[PET-OMat-S (machine-learned potential)] K1 O4 Rb2 Tc1 [I-4]: volume per atom = 21.1 Å³ per atom
[DFT (r2SCAN)] As1 Ga6 P2 Sb3 [P3m1], under uniaxial strain of +2.4% in the [0001] direction: lowest optical phonon frequency at Γ (imaginary shown as negative) = 34.90 1/cm
[WC] C1 N3 Nb1 Ti3 [P4/mmm]: mean density of states in a window of roughly ±0.2 eV centred on EF = 0.394 states/eV per atom
[DFT (PBEsol)] Ga1 Sn1 Zn2 Zr2 [P-6m2], in the Zr2Zn2GaAl lattice: mean density of states in a window of roughly ±0.2 eV centred on EF = 0.281 states/eV per atom, polarization-averaged intraband plasma energy = 4.014 eV, in-plane Drude plasma frequency = 2.282 eV, unscreened plasma frequency along c = 6.158 eV, ρ0λ averaged over transport directions = 19.05 10⁻¹⁶ Ω m², in-plane ρ0 × λ (⊥ c) = 49.95 10⁻¹⁶ Ω m²
[DFT (r2SCAN)] Mo5 Ru1 [P4/mmm]: density = 10.46 g cm⁻³, average nearest-neighbor distance = 2.697 Å, lattice constant a = 3.135 Å, c-axis lattice parameter = 9.381 Å, average distance from the Mo site to its first coordination shell = 2.808 Å
[DFT (PBEsol)] O4 Te1 Zn1 [P2/c], (010) in-plane biaxial strain of +2.4%: volume per atom = 11.5 Å³ per atom
[MS-PBEl] Ga4 N1 P2 Sb1 [P3m1]: computed bandgap = 0.00 eV
[DFT (PBEsol)] Be1 Hg1 P4 Si2 [I-4] (remark: without LO-TO splitting): top zone-centre optical mode = 532 1/cm
[hybrid DFT (HSE06)] Al2 Ba1 Ga1 Si1 [I4mm]: lowest optical phonon frequency at Γ (imaginary shown as negative) = 109.7 1/cm
[PBE0] Ca1 Co1 H6 Li1 [F-43m], (110) in-plane biaxial strain of -2%: computed bandgap = 5.09 eV
[TM] Mo1 O6 Y2 [I-42m]: volume per atom = 14.2 Å³ per atom [experimental value: Mo1 O6 Y2 (C2/c): volume = 12.70 Å³/atom (diffraction)]
[DFT (PBEsol)] Al1 Cu3 Zn2 [Cmmm]: volume per atom = 12.5 Å³ per atom